Computed values

Compound  Symmetry  System  Method  Remark  Result  measured
CoGa(001)  P2_1  -  r2SCAN  -  work function 4.46 eV  -
half-Heusler BiDyNi(100)  -  nonmagnetic calculation  r2SCAN  -  work function 3.41 eV  -
RbInO2  R-3m  -  r2SCAN  -  electronic contribution to the dielectric constant from r2SCAN 3.75  -
Co4P4Sc3  Immm  -  r2SCAN  -  bulk modulus B 163 GPa  -
AlHf2Si(001)  Amm2  -  r2SCAN  -  surface formation energy 2.17 J/m²  -
N5Sc6  C2/m  -  r2SCAN, with independent particles  -  thin-film extinction coefficient (k) at λ = 193 nm 1.48; 193 nm refractive index (RI) of the film 2.25; layer thickness d (OD = 3, λ = 193 nm) 70 nm  -
AgGaO2  Pna21  -  r2SCAN  -  bulk modulus B 113 GPa  AgGaO2 (delafossite, R-3m): bulk modulus = 172 GPa (powder, high-pressure X-ray diffraction)
InLaS3  Pnma  -  r2SCAN+rVV10  -  cell volume per atom 21.9 Å^3/atom  -
YZrGa3  Immm  -  r2SCAN  -  mass per unit volume 6.45 g/cm³; signed distance to the hull of all other phases (positive above) 81 meV per atom; cohesive energy Ec 4.34 eV/atom; total DOS at the Fermi energy 0.40 per eV per atom  -
Bi4InTe7  P-3m1  -  r2SCAN+rVV10, for the best-conducting or the mean polarisation  above a zero of ε1 at 0.20 eV that is too damped to count  lowest plasmon resonance energy (max-conductivity or avg. polarization) 16.19 eV  -
K2CeAg2S4  C2/m  -  r2SCAN+rVV10  -  cell volume per atom 24.0 Å^3/atom  -
CoAl6  Cmcm  (111) surface, no spin  PBEsol  -  work function 4.15 eV  -
AcPd2Si2  C2/c  -  r2SCAN  -  enthalpy of formation -0.87 eV/atom  -
zinc telluride  -  temperature: 900, mass of: Zn, mass: 4.0  Boltzmann equation in r2SCAN, with Zn's mass set to 4  -  r²SCAN BTE mode-averaged phonon linewidth normalized by frequency at 900 K with mass substitution on one element 10.9 %  -
Ta3C2  Immm  -  r2SCAN  -  mass per unit volume 14.64 g/cm³; signed distance to the hull of all other phases (positive above) 54 meV per atom; cohesive energy Ec 8.48 eV/atom; total DOS at the Fermi energy 0.34 per eV per atom  -
AlGe  F-43m  -  r2SCAN  -  cell volume per atom 24.1 Å^3/atom  -
RuSc3Si3  C2/m  -  r2SCAN  -  bulk modulus B 122 GPa  -
Au3Nb(102)  P4/mmm  -  r2SCAN+rVV10  -  surface formation energy 1.65 J/m²  -
BaCuGa  P6_3/mmc  -  r2SCAN  -  elastic shear modulus 7 GPa; modulus of elasticity in tension 21 GPa  -
Mg3S2Se  Cc  atoms: as cut  DD-RSH-CAM  -  calculated band gap energy Eg from DD-RSH-CAM 5.08 eV  -
CCdTi2 MAX phase  -  -  r2SCAN  -  hyperbolic bandwidth 0.00 eV; chroma 5; L* colour parameter 71; redness (a*) 4; b* color value (+ yellow, − blue) -3; plasma energy (minimum over polarisation directions) 2.00 eV  -
AuGa12Y4  Im-3m  -  r2SCAN, from the optical spectrum  -  Drude plasma frequency 4.08 eV  -
Li4P2Y  R-3m  -  r2SCAN+D4  -  bulk modulus B 59 GPa  -
GaNi2(11-24)  P6_3/mmc  nonmagnetic calculation  r2SCAN  -  surface formation energy 1.92 J/m²  -